DFT results

r²SCAN with independent particles and HSE06's gap, where absorption reaches 1 per μm run on K2CuSb (Cmcm), gap: HSE06, wavelength: 589, thickness: 500 (remark: by direct transitions alone, 0.46 eV above the indirect gap) finished: photon energy at which absorption reaches 1 per μm = 2.21 eV
r2SCAN run on TbNb6Sn6(0001) surface (P6/mmm) finished: work function = 5.0 eV
r2SCAN run on WMn3B4 (Pm) finished: density = 8.98 g/cm³, energy above competing phases = 16 meV/atom, cohesive energy = 5.74 eV/atom, states at Fermi level = 0.23 per eV per atom
G0W0@r²SCAN, with spin-orbit coupling where it matters, averaged at 300 K, over all directions run on Ag2MgSiTe4 (I-42m) finished: mean electron mass by G0W0 = 0.172 mₑ
HSE06 run on V2O3F (Cmcm) finished: free path beyond which half of the heat is carried at 300 K by the Boltzmann equation in HSE06 = 49.3 nm, share of the heat-carrying phonons' scattering that is by four-phonon collisions at 300 K by the Boltzmann equation in HSE06 = 4.0 %
r²SCAN+rVV10 run on Y3InTe2 (Immm) finished: density = 6.02 g/cm³, energy above competing phases = 20 meV/atom, cohesive energy = 4.72 eV/atom, states at Fermi level = 0.22 per eV per atom
r²SCAN+rVV10 run on HfCoBi (Pmma) finished: density = 11.29 g/cm³, cohesive energy = 4.98 eV/atom, states at Fermi level = 0.48 per eV per atom
r2SCAN run on calcium squarate (CaC4O4) (I4/mcm) finished: density = 2.50 g/cm³, energy above competing phases = 347 meV/atom, cohesive energy = 6.11 eV/atom
r²SCAN+rVV10 run on ordered Mg0.5Zn0.5S (P-4m2) finished: shear modulus = 26 GPa, Young's modulus = 69 GPa
r2SCAN run on CaAg2Ge2 (I4/mmm) finished: volume = 20 Å³ per atom [measured: volume 20.49 Å³/atom (diffraction)]
the bands' velocities (r²SCAN, with PBEsol's spin-orbit correction) run on TaReSi (P-62m) finished: plasma energy in r2SCAN, with any correction for spin-orbit coupling = 2.75 eV
r²SCAN+D4 run on 1T-PtSe2 (P-3m1) finished: volume = 22 Å³ per atom [measured: volume 20.18 Å³/atom (diffraction)]
ensemble Monte Carlo (on r²SCAN's valleys corrected by HSE06, with an input set by hand) run on CdAsP (I212121), bands: hse06, direction: fastest, kelvin: 300, field: 100, length: 50, height: 0.3 (remark: with an input chosen by hand) finished: mean velocity of electrons over their first 50 nm at 100 kV/cm = 1.88 10⁷ cm/s, electron mobility along the field by Monte Carlo = 610 cm²/(V s)
Boltzmann equation in r²SCAN+U run on Li2Cu5Si4O14 (P-1) finished: share of the lattice thermal conductivity that is tunnelling between modes at 300 K by the Boltzmann equation in r2SCAN+U = 13.16 %, mean width of the phonons, as a share of their frequency, in r2SCAN+U at 300 K = 2.7 %
r²SCAN with the coupling to phonons run on α-V3S finished: Sommerfeld coefficient γ in r2SCAN, with any correction for spin-orbit coupling = 11.86 mJ/(mol K²)
r2SCAN run on ordered CuInSe0.5S1.5 (C2) finished: energy of formation = -0.6 eV per atom
HSE06 run on In2WO6 (P4_2/mnm) finished: lattice thermal conductivity along a at 300 K by the Boltzmann equation in HSE06 = 10.38 W/(m K), lattice thermal conductivity along b at 300 K by the Boltzmann equation in HSE06 = 10.38 W/(m K), lattice thermal conductivity along c at 300 K by the Boltzmann equation in HSE06 = 10.26 W/(m K), free path beyond which half of the heat is carried at 300 K by the Boltzmann equation in HSE06 = 37.8 nm, mean lattice thermal conductivity with one isotope of each element at 300 K by the Boltzmann equation in HSE06 = 10.38 W/(m K), share of the heat-carrying phonons' scattering that is by four-phonon collisions at 300 K by the Boltzmann equation in HSE06 = 5.9 %
r2SCAN run on Sc2SbS (Pnma), (111) surface finished: work function = 2.9 eV
r2SCAN run on PrTc4Si2(010) surface (Cmmm) finished: surface energy = 1.6 J/m²
r²SCAN+D4 run on NdMoBO6 (P2_1/c) finished: density = 5.18 g/cm³, energy above competing phases = 13 meV/atom
r²SCAN+rVV10 run on YScZn (Pnma) finished: energy of formation = -0.3 eV per atom
r2SCAN run on BaZr(BO3)2 (R-3c) finished: shear modulus = 36 GPa, Young's modulus = 96 GPa
r2SCAN run on Sc3Mg2Zr (P4/mmm) finished: shear modulus = 33 GPa, Young's modulus = 83 GPa
PBEsol run on Y3NiGe2 (Pnma) finished: density = 6.03 g/cm³, energy above competing phases = -13 meV/atom, states at Fermi level = 0.72 per eV per atom
r2SCAN run on Pt2AgGa (P4/mmm) finished: lowest plasma frequency of any direction = 3.13 eV, highest plasma frequency of any direction = 3.61 eV, resistivity times mean free path = 29.4 10⁻¹⁶ Ω m², resistivity times mean free path, along the best axis = 26.9 10⁻¹⁶ Ω m², resistivity times mean free path, along the worst axis = 30.8 10⁻¹⁶ Ω m², root-mean-square Fermi velocity = 6.11 10⁵ m/s
r2SCAN run on SrCo2Ga3(120) surface (Cmcm) finished: work function = 3.3 eV
r2SCAN run on Fe3Pb (Pmmn) finished: volume = 15 Å³ per atom
r2SCAN run on LaNbSi (P4/nmm) finished: ratio of the second-greatest to the greatest of the three principal plasma energies = 1, share of sunlight that a flat surface absorbs = 45 %, transmittance of daylight through a film 10 nm thick = 20 %, plasmonic quality −ε1/ε2 at 633 nm = 0.00, reflectance at 633 nm = 55 %, contrast of the reflectance between polarisations at 633 nm = 7 points
r2SCAN run on PdAu2Pb2 (R-3m) finished: net moment = 0.0 μB per atom
PBEsol run on La2Te (I4/mmm), wavelength: 633, thickness: 10 finished: yellowness b* = 25, chroma C* = 25, share of sunlight that a flat surface absorbs = 41 %, transmittance of daylight through a film 10 nm thick = 45 %, width of the hyperbolic range of photon energy = 0.00 eV, contrast of the reflectance between polarisations at 633 nm = 15 points
Boltzmann equation in r²SCAN, with Rh's mass set to 58.9 run on PdRhO2 (R-3m), temperature: 300, mass of: Rh, mass: 58.9 (remark: without scattering by electrons; metallic, and in good metals electrons carry most of the heat; the lattice part leaves out scattering by electrons, so may be too high) finished: lattice thermal conductivity along b at 300 K by the Boltzmann equation in r2SCAN, with one element's mass changed = 87.97 W/(m K), lattice thermal conductivity along c at 300 K by the Boltzmann equation in r2SCAN, with one element's mass changed = 88.40 W/(m K)
HSE06 run on Ag2SiS3 (Cmc21) finished: volume = 22 Å³ per atom